CsCl-type AuY; PBEsol; V/N: 22.4 A^3/atom; vs experiment: volume = 22.54 Å³/atom (diffraction)
Ag2CuAl (No. 156); PBEsol; ρ_0λ averaged over transport directions: 10.04 10⁻¹⁶ Ω m²; (ρλ)_ab: 9.212 10⁻¹⁶ Ω m²; c-axis resistivity–mean free path product: 12.26 10⁻¹⁶ Ω m²; Hill-averaged Poisson ratio: 0.358; longitudinal sound velocity v_l (polycrystalline): 4.506 km s⁻¹; v_t (polycrystal): 2.117 km s⁻¹
Ta2RhAl5 (No. 123), constrained to the W2RhAl5 lattice; revPBE+SOC; computed E_g: 0.00 eV
rhombohedral antimony (No. 166), +1% isotropic strain within the (0001) plane; vdW-DF-cx (remark: doubtful: the k-mesh, or the interpolation on it, may be too coarse); average DOS within approximately ±0.2 eV of the Fermi level: 0.059 states/eV per atom
L12 Pd3Sn (No. 221); HSE06; computed E_g: 0.00 eV
hafnium silicon selenide (HfSiSe) (No. 129); LDA; V/N: 17.2 A^3/atom; vs experiment: volume = 18.27 Å³/atom (diffraction)
ordered K0.25Li0.75I (No. 221); PBE; hole effective mass m_h* harmonically averaged over directions: 0.799 mₑ; arithmetic mean of the Voigt and Reuss shear moduli: 8.86 GPa; E_Hill: 22.36 GPa; highest Γ-point phonon frequency of the simulation cell: 182.6 cm⁻¹; Hill-averaged Poisson ratio: 0.262; longitudinal sound velocity v_l (polycrystalline): 2.788 km s⁻¹
2H-SnS2 (P-3m1), -1.5% uniaxial strain along [1-100]; GW (G0W0@PBE) (remark: doubtful: the step to a band edge, which was taken from another method's bands, may not hold here); computed E_g: 1.92 eV; vs experiment: SnS2 (P-3m1): band gap = 2.2 eV (n-type)
ordered AgIn0.5Ga0.5Te2 (No. 82); PBEsol; arithmetic mean of the Voigt and Reuss shear moduli: 16.13 GPa; E_Hill: 43.40 GPa; highest Γ-point phonon frequency of the simulation cell: 194.3 cm⁻¹; mixing energy relative to AgInTe2 and AgGaTe2 in the I-42d structure: 1.619 meV atom⁻¹; Hill-averaged Poisson ratio: 0.345; longitudinal sound velocity v_l (polycrystalline): 3.367 km s⁻¹
xenotime-type scandium phosphate; PBEsol; arithmetic mean of the Voigt and Reuss shear moduli: 84.96 GPa; E_Hill: 217.9 GPa; elastic stiffness coefficient c11: 291.5 GPa; elastic stiffness coefficient c12: 44.29 GPa; elastic stiffness coefficient c13: 120.2 GPa; elastic stiffness coefficient c33: 403.1 GPa
wurtzite ZnO (P63mc), +2% uniaxial strain along [0001], other dimensions held; PBEsol+D3; strain energy: 2.898 meV atom⁻¹; axial stress under uniaxial loading (tensile positive): 3.716 GPa
CaPb2Bi2 (No. 164); PBEsol; E_f: -0.23 eV atom⁻¹
alpha-tin (No. 227), +0.75% isotropic strain within the (110) plane; PBEsol; bulk modulus: 40 GPa; vs experiment: unstrained Sn (α (diamond cubic), Fd-3m): bulk modulus = 42.6 GPa
gallium phosphide (GaP), at 0.5 GPa; PBE+D3 (remark: doubtful); V/N: 20.3 A^3/atom; vs experiment: GaP (F-43m) at ambient pressure: volume = 20.24 Å³/atom (diffraction)
AuCuIn (No. 216); PBE (remark: without LO-TO splitting); highest Γ-point phonon frequency: 157 cm⁻¹
Ti2CGe MAX phase (P63/mmc); r²SCAN; E_f: -0.93 eV atom⁻¹
TaSiC2 (No. 160); r²SCAN; mass density: 7.890 g/cm^3; mean nearest-neighbour distance: 1.960 Å; a-axis length: 3.201 Å; unit-cell parameter c: 16.58 Å; ⟨d_NN⟩ (Ta site, 4-fold coordination): 2.077 Å
rutile iridium oxide, -0.75% isotropic strain within the (100) plane; optB88-vdW; V/N: 10.8 A^3/atom; vs experiment: unstrained IrO2 (P42/mnm): volume = 10.68 Å³/atom (diffraction)
WMoCuAl5 (No. 123); r²SCAN; V/N: 14.5 A^3/atom
TaWSi4 (No. 65); LDA (remark: doubtful: it includes the strain energy of another functional's geometry); E_f: -0.46 eV atom⁻¹
B3 aluminum phosphide; r²SCAN; V/N: 20.5 A^3/atom
LuAu2 (Fd-3m); PBEsol; bulk modulus: 130 GPa
LaAgSb2 (No. 129), at 2 GPa; PBEsol; V/N: 24.8 A^3/atom
Ta (Im-3m); WC; average DOS within approximately ±0.4 eV of the Fermi level: 1.271 states/eV per atom